Simulation summary

| Formula | Space group | System | Functional | Calculated Eg [eV] | expt. |
|---|---|---|---|---|---|
| copper indium selenide CuInSe2 | C2/m, #12 | - | r2SCAN meta-GGA | 0.00 | CuInSe2 (phase not stated): band gap = 1.01 eV (300 K, slightly Cu-poor, about 23% Cu) |
| half-Heusler YNiBi | F-43m, #216 | - | WC | 0.20 | - |
| As1 Bi1 Cu1 K4 Li1 | Cm, #8 | - | HSE06 hybrid DFT | 1.27 | - |
| yttrium scandium aluminum nitride Y2ScAlN4 | C2/m, #12 | +2% [010] uniaxial strain | DFT (PBEsol) | 0.19 | - |
| Ge3 Nb2 Si3 Ta1 | C2, #5 | - | r2SCAN meta-GGA | 0.00 | - |
| titanium vanadium germanide TiVGe2 | Pmm2, #25 | (100) biaxial strain, ε = +1.5% | DFT (PBEsol) | 0.00 | - |
| ilmenite LiNbO3 | - | +0.75% [1-100] uniaxial strain | HSE06 hybrid DFT | 5.58 | unstrained LiNbO3 (R3c): optical gap = 3.83 eV (optical absorption) |
| TiMo2S8 | P-3m1 | - | B1WC | 0.85 | - |